{"formula": "thallium gallium ditelluride", "sg": "I4/mcm", "xc": "r²SCAN+D3", "lattice constant a [Å]": 8.482, "lattice constant c [Å]": 6.838, "lab value": "a = 8.429 Å"}
{"formula": "K3SbS4", "sg": "Cmc21", "xc": "r²SCAN+D3", "lattice constant a [Å]": 10.579, "lattice constant b [Å]": 11.223, "lattice constant c [Å]": 7.634, "lab value": "a = 10.712, b = 11.289, c = 7.705 Å (diffraction, on the paper's own axes)"}